PET-OMAD-S (machine-learned potential) run on Ag₂As₂BaSr (P3̄m1, trigonal) finished: energy of formation = -0.78 eV/atom
PBEsol run on magnesium carbonate (MgCO₃) (P321, trigonal), under uniaxial strain of -1% in the [0001] direction (remark: without LO-TO splitting) finished: top optical phonon = 1460 cm-1; vs experiment: unstrained MgCO3 (R-3c): highest zone-centre phonon 1446 cm⁻¹ (single crystal, Raman)
PBEsol run on AuCa₂Pd (Fm3̄m, cubic), -1% biaxial strain parallel to (110) (remark: without LO-TO splitting) finished: top optical phonon = 221 cm-1
r²SCAN+rVV10 run on ZrSn3S3Se5 (P3m1) finished: energy of formation = -0.79 eV/atom
LDA run on GaAlB2P4 (Amm2) (remark: doubtful) finished: mean electron mass = 0.48 m_e
PBEsol run on InO₂Sc (R3̄m, rhombohedral) finished: density of states within about 0.2 eV of the Fermi level = 0.254 states/eV per atom, mean Fermi velocity = 3.996 10⁵ m/s
HSE06 run on Br₄ClILa₂ (Amm2, orthorhombic), under 2 GPa pressure finished: computed band gap = 3.26 eV
HSE06 run on F₆IrLiRb₂ (Fm3̄m, cubic) finished: computed smallest direct gap = 4.443 eV